First-principles data

When tetragonal ZnGeSn$_{2}$N$_{4}$ [I-4] is calculated with GGA-PBEsol, the unit cell dimension a is 4.957 Å, the c lattice constant is 9.123 Å, the theoretical density is 6.391 g cm⁻³, the mean nearest-neighbour distance is 1.994 Å, the smallest first-neighbour distance of tin is 2.109 Å and the d$_{max}$ from Sn to its first coordination shell is 2.323 Å.

We ran r²SCAN on monoclinic CoPt$_{2}$NiGe$_{4}$ [Pm] and found that its unit cell dimension a is 5.421 Å, its lattice parameter b is 3.582 Å, its c lattice constant is 6.061 Å, its theoretical density is 11.26 g cm⁻³, its mean nearest-neighbour distance is 2.383 Å and its conventional unit cell angle β is 90.25 °.

We ran r²SCAN on TiVO4 [Pnc2] (-2% uniaxial strain along [001]) (remark: doubtful: the run may have ended in a false, metastable or unconverged electronic or spin state) and found that its unit cell dimension a is 4.896 Å, its lattice parameter b is 4.533 Å, its theoretical density is 4.539 g cm⁻³, its mean nearest-neighbour distance is 1.856 Å, its smallest first-neighbour distance of vanadium is 1.846 Å and its d$_{max}$ from V to its first coordination shell is 2.017 Å.

When trigonal PbSi$_{7}$C$_{4}$Ge$_{4}$ [P3m1] (P = 5 GPa) is calculated with GGA-PBEsol, the unit cell dimension a is 3.003 Å, the c lattice constant is 29.82 Å, the theoretical density is 5.292 g cm⁻³, the mean nearest-neighbour distance is 2.091 Å, the smallest first-neighbour distance of lead is 3.003 Å and the d$_{max}$ from Pb to its first coordination shell is 3.223 Å.

When rhombohedral Li$_{2}$TaNbO$_{6}$ [R3] (-0.5% isotropic strain within the (0001) plane) is calculated with GGA-PBEsol, the unit cell dimension a is 5.175 Å, the c lattice constant is 14.21 Å, the theoretical density is 5.801 g cm⁻³, the mean nearest-neighbour distance is 1.943 Å, the smallest first-neighbour distance of niobium is 1.891 Å and the d$_{max}$ from Nb to its first coordination shell is 2.107 Å.

We ran GGA-PBE on orthorhombic Fe$_{3}$RhCo$_{2}$ [Pmma] (-0.8% strain applied along the [001] axis) and found that its unit cell dimension a is 5.826 Å, its lattice parameter b is 2.903 Å, its c lattice constant is 8.656 Å, its theoretical density is 8.808 g cm⁻³, its mean nearest-neighbour distance is 2.483 Å and its smallest first-neighbour distance of cobalt is 2.446 Å.

When KGeVO4 [Pna21] is calculated with PBE+U, the unit cell dimension a is 8.677 Å, the lattice parameter b is 9.487 Å and the c lattice constant is 5.736 Å.

When MnCoPt6 [P4mm] is calculated with GGA-PBEsol, the unit cell dimension a is 3.851 Å, the c lattice constant is 7.714 Å, the theoretical density is 18.64 g cm⁻³, the mean nearest-neighbour distance is 2.705 Å, the smallest first-neighbour distance of cobalt is 2.691 Å and the d$_{max}$ from Co to its first coordination shell is 2.729 Å.

When CuPt-ordered Ga$_{2}$PAs (P = 1 GPa) is calculated with GGA-PBE, the unit cell dimension a is 3.958 Å, the c lattice constant is 19.40 Å, the theoretical density is 4.642 g cm⁻³, the mean nearest-neighbour distance is 2.400 Å and the mean bond length between the Ga site and its 4 nearest neighbours is 2.425 Å.

When tetragonal ScSnSe$_{2}$I [I-4m2] (+2% strain applied along the [001] axis) is calculated with GGA-PBE, the unit cell dimension a is 4.465 Å, the c lattice constant is 17.29 Å, the theoretical density is 4.323 g cm⁻³, the mean nearest-neighbour distance is 2.793 Å, the smallest first-neighbour distance of scandium is 2.617 Å and the d$_{max}$ from Sc to its first coordination shell is 2.617 Å.

When beta-brass (CuZn) [Pm-3m] (at 7.5 GPa) is calculated with GGA-PBE, the unit cell dimension a is 2.906 Å, the theoretical density is 8.726 g cm⁻³, the mean nearest-neighbour distance is 2.516 Å, the smallest first-neighbour distance of zinc is 2.516 Å, the d$_{max}$ from Zn to its first coordination shell is 2.516 Å and the relative change in volume ΔV/V$_{0}$ is -5.320 %. Experimentally, CuZn (CsCl type, Pm-3m) at ambient pressure has a = 2.945 Å. Experimentally, CuZn (zhanghengite, Pm-3m) at ambient pressure has a density of 8.32 g/cm³ (calculated from X-ray cell).

We ran GGA-PBE on tetragonal LaTiAl$_{2}$O$_{6}$ [I-42m] (P = 1.5 GPa) and found that its unit cell dimension a is 5.208 Å, its c lattice constant is 7.523 Å, its theoretical density is 5.480 g cm⁻³ and its mean nearest-neighbour distance is 1.983 Å.

When orthorhombic InPtZn [Imma] (+2.4% strain applied along the [001] axis) is calculated with GGA-PBEsol, the unit cell dimension a is 5.079 Å, the lattice parameter b is 5.443 Å, the c lattice constant is 7.320 Å, the theoretical density is 12.32 g cm⁻³, the mean nearest-neighbour distance is 2.726 Å and the smallest first-neighbour distance of platinum is 2.610 Å.

When ZrNiAl [P-62m] (+1% biaxial strain in the (11-20) plane) is calculated with GGA-PBE, the unit cell dimension a is 6.917 Å, the c lattice constant is 3.564 Å, the theoretical density is 6.027 g cm⁻³, the mean nearest-neighbour distance is 2.586 Å, the smallest first-neighbour distance of aluminum is 2.454 Å and the d$_{max}$ from Al to its first coordination shell is 3.053 Å. As measured, unstrained ZrNiAl (P-62m) has a = 6.915 Å (X-ray diffraction).

We ran GGA-PBE on BaSrZr2O6 [Imm2] (+1.2% uniaxial strain along [001]) and found that its unit cell dimension a is 5.905 Å, its lattice parameter b is 8.317 Å, its c lattice constant is 6.006 Å, its theoretical density is 5.668 g cm⁻³, its mean nearest-neighbour distance is 2.221 Å and its smallest first-neighbour distance of barium is 2.704 Å.

When cubic RbO$_{4}$I [F-43m] is calculated with GGA-PBE, the unit cell dimension a is 8.548 Å, the theoretical density is 2.939 g cm⁻³, the smallest first-neighbour distance of rubidium is 3.547 Å and the d$_{max}$ from Rb to its first coordination shell is 3.547 Å. As measured, RbO4I (tetragonal H0_4, I41/a) has a density of 3.918 g/cm³.

When trigonal AlB$_{2}$N$_{2}$P [P3m1] is calculated with r²SCAN, the unit cell dimension a is 2.987 Å, the c lattice constant is 7.315 Å, the theoretical density is 3.161 g cm⁻³ and the mean nearest-neighbour distance is 1.747 Å.

We ran rev-vdW-DF2 on hexagonal WMoS$_{4}$ [P-6m2] and found that its unit cell dimension a is 3.169 Å, its c lattice constant is 12.37 Å, its theoretical density is 6.300 g cm⁻³ and its mean nearest-neighbour distance is 2.413 Å.

When Ba3IrCr2O9 [P63/mmc] is calculated with PBE+U, the unit cell dimension a is 5.763 Å and the c lattice constant is 14.11 Å.

We ran GGA-PBEsol on cubic triiron silicide [Fm-3m] and found that its unit cell dimension a is 5.532 Å, its theoretical density is 7.676 g cm⁻³ and its mean nearest-neighbour distance is 2.395 Å. As measured, it has a = 5.65 Å (D0_3, powder XRD) and a density of 7.24 g/cm³ (X-ray).

When Sr2HfSnS6 [P-3m1] (at 4.5 GPa) is calculated with GGA-PBEsol, the unit cell dimension a is 6.541 Å, the c lattice constant is 5.861 Å, the theoretical density is 5.083 g cm⁻³, the mean nearest-neighbour distance is 2.636 Å and the mean bond length between the Hf site and its 6 nearest neighbours is 2.512 Å.

We ran GGA-PBEsol on monoclinic Y$_{2}$Sc$_{3}$N$_{5}$ [C2/m] (-1.5% strain applied along the [100] axis) and found that its unit cell dimension a is 10.69 Å, its lattice parameter b is 3.289 Å, its c lattice constant is 8.034 Å, its theoretical density is 5.154 g cm⁻³, its mean nearest-neighbour distance is 2.240 Å and its smallest first-neighbour distance of yttrium is 2.316 Å.

When rhombohedral PbSnPBi [R3m] is calculated with GGA-PBE, the unit cell dimension a is 4.887 Å, the c lattice constant is 20.29 Å, the theoretical density is 6.718 g cm⁻³ and the mean nearest-neighbour distance is 2.810 Å.

When monoclinic Sn$_{4}$Si$_{4}$C$_{5}$Ge$_{3}$ [Pm] (-1.5% isotropic strain within the (100) plane) is calculated with r²SCAN, the unit cell dimension a is 6.423 Å, the lattice parameter b is 3.479 Å, the c lattice constant is 11.90 Å, the theoretical density is 5.399 g cm⁻³, the mean nearest-neighbour distance is 2.065 Å and the smallest first-neighbour distance of silicon is 1.875 Å.